Al7Co in P2/m, No. 10, +3% biaxial strain parallel to (001), zero out-of-plane strain | DFT-PBE | density of states within about 0.2 eV of the Fermi level 0.496 states/eV per atom
Co2TiV in Pmm2, No. 25, (001)-plane biaxial strain: +2.4% | DFT (r2SCAN) | density of states within about 0.2 eV of the Fermi level 1.360 states/eV per atom | mean Fermi velocity 2.257 10⁵ m/s
NbO6SnSrTi in F-43m, No. 216, (001)-plane biaxial strain: +1.5% | DFT-PBEsol | density of states within about 0.2 eV of the Fermi level 0.279 states/eV per atom
BiO3Ti in Pm-3m, No. 221, pressure: 4 GPa | PBE+rVV10L+U | density of states within about 0.2 eV of the Fermi level 0.448 states/eV per atom
Ca2SbSn in Amm2, No. 38 | DFT-PBE | density of states within about 0.2 eV of the Fermi level 0.563 states/eV per atom | mean Fermi velocity 4.783 10⁵ m/s
C4CoSc3 in Immm, No. 71 | DFT (LDA) | density of states within about 0.2 eV of the Fermi level 0.404 states/eV per atom
AuCu2O4Sb in P2/m, No. 10 | RPBE | density of states within about 0.2 eV of the Fermi level 0.562 states/eV per atom
KLaNb2O6 in P4/mmm, No. 123 | vdW-DF-cx | density of states within about 0.2 eV of the Fermi level 0.278 states/eV per atom
Ti in P6/mmm, No. 191, pressure: 4 GPa | DFT-PBEsol (remark: doubtful: the average over energy may be far from the value at the Fermi level itself, and can even change the other way) | density of states within about 0.2 eV of the Fermi level 0.953 states/eV per atom
Br6ScV in P-31m, No. 162, [1-100] axis strained uniaxially by +2% | rVV10 | density of states within about 0.2 eV of the Fermi level 0.733 states/eV per atom | spin polarisation near the Fermi level 100 % | largest spin moment on one atom 1.821 μB | energy relative to the unstrained cell 0.755 meV/atom | uniaxial stress, positive in tension 0.409 GPa
gamma-CuTi | DFT-PBEsol | density of states within about 0.2 eV of the Fermi level 0.591 states/eV per atom
CNNbTi in R3m, No. 160 | r2SCAN+rVV10 | density of states within about 0.2 eV of the Fermi level 0.328 states/eV per atom | mean Fermi velocity 6.601 10⁵ m/s
FeMnNi3Pd3 in Pmmm, No. 47, [010] axis strained uniaxially by +2.4% | DFT (LDA) | density of states within about 0.2 eV of the Fermi level 0.769 states/eV per atom | spin polarisation near the Fermi level -37.69 % | largest spin moment on one atom 3.616 μB
Co2NiSi3V3 in P3m1, No. 156 | DFT (LDA) | density of states within about 0.2 eV of the Fermi level 0.522 states/eV per atom | largest spin moment on one atom 0.000 μB
OTaTe in Cmmm, No. 65 | DFT-PBEsol | density of states within about 0.2 eV of the Fermi level 0.644 states/eV per atom
CoGeNiSi in P21, No. 4, (001)-plane biaxial strain: -1.6% | DFT-PBE | density of states within about 0.2 eV of the Fermi level 0.436 states/eV per atom | energy relative to the unstrained cell 4.407 meV/atom | mean in-plane stress, positive in tension -3.895 GPa
MoReS2Te2, two-dimensional (2D) nanosheet, uniaxial ε = +2.4% along the shortest lattice translation | DFT-PBE | density of states within about 0.2 eV of the Fermi level 0.579 states/eV per atom
cubic perovskite MnO3Sr, pressure: 4.5 GPa | DFT-PBEsol | density of states within about 0.2 eV of the Fermi level 0.412 states/eV per atom | spin polarisation near the Fermi level 98.90 % | shear modulus (Hill average) 123.8 GPa | Young's modulus (Hill average) 310.0 GPa | elastic constant C11 370.1 GPa | elastic constant C12 127.6 GPa
Fe2GaP in P21, No. 4, +4.5% biaxial strain parallel to (001), zero out-of-plane strain | DFT-PBEsol | density of states within about 0.2 eV of the Fermi level 0.745 states/eV per atom | spin polarisation near the Fermi level -69.53 % | largest spin moment on one atom 1.209 μB | energy relative to the unstrained cell 47.03 meV/atom | mean in-plane stress, positive in tension 13.24 GPa
InMnO3 in P63/mmc, No. 194 | DFT-PBE (remark: not the ground state) | density of states within about 0.2 eV of the Fermi level 0.166 states/eV per atom | spin polarisation near the Fermi level -8.77 % | largest spin moment on one atom 3.241 μB [observed: InMnO3 (P63cm): ordered moment 3.25 μB (for Mn, at 1.5 K, by neutron diffraction, on a powder)]
PtRu2 in I4/mmm, No. 139 | DFT-PBEsol | density of states within about 0.2 eV of the Fermi level 0.905 states/eV per atom | mean Fermi velocity 5.297 10⁵ m/s
InAlTe2 in R-3m | DFT-PBE | density of states within about 0.2 eV of the Fermi level 0.183 states/eV per atom | mean Fermi velocity 6.863 10⁵ m/s
CoNiRu in P21/m, No. 11, (100)-plane biaxial strain: +1.5% | DFT-PBE | density of states within about 0.2 eV of the Fermi level 1.445 states/eV per atom | spin polarisation near the Fermi level -16.42 % | largest spin moment on one atom 1.164 μB
AsBrW, two-dimensional (2D) nanosheet, -0.5% in-plane biaxial strain | PW91 (remark: doubtful) | density of states within about 0.2 eV of the Fermi level 0.215 states/eV per atom
NbO6Sr2Zr in P4/mmm, No. 123, pressure: 9 GPa | DFT (r2SCAN) | density of states within about 0.2 eV of the Fermi level 0.199 states/eV per atom
Pt in Fm-3m, No. 225, pressure: 4 GPa | DFT-PBEsol | density of states within about 0.2 eV of the Fermi level 1.747 states/eV per atom | mean Fermi velocity 4.405 10⁵ m/s
INbSb in R3m, No. 160 | PBE+D2 | density of states within about 0.2 eV of the Fermi level 0.986 states/eV per atom | mean Fermi velocity 2.646 10⁵ m/s
TiB in Pnma, +3.38% shear strain between [001] and [010] | DFT-PBEsol | density of states within about 0.2 eV of the Fermi level 0.501 states/eV per atom | energy relative to the unstrained cell 7.629 meV/atom | shear stress 6.943 GPa
WMoN2 in P3m1, -1.5% biaxial strain in the (10-10) plane | DFT-PBEsol | density of states within about 0.2 eV of the Fermi level 0.331 states/eV per atom | energy relative to the unstrained cell 11.38 meV/atom | mean in-plane stress, positive in tension -12.37 GPa
MoN3W2 in I4/mmm, No. 139 | DFT-PBE | density of states within about 0.2 eV of the Fermi level 0.312 states/eV per atom
AlCoRuTa in P4mm, No. 99, +1.5% biaxial strain parallel to (001), zero out-of-plane strain | DFT-PBEsol | density of states within about 0.2 eV of the Fermi level 0.534 states/eV per atom | mean Fermi velocity 3.236 10⁵ m/s | energy relative to the unstrained cell 9.659 meV/atom | mean in-plane stress, positive in tension 7.292 GPa
LaRu3Si2 in P6/mmm, -1% biaxial strain in the (10-10) plane | DFT (r2SCAN) | density of states within about 0.2 eV of the Fermi level 0.806 states/eV per atom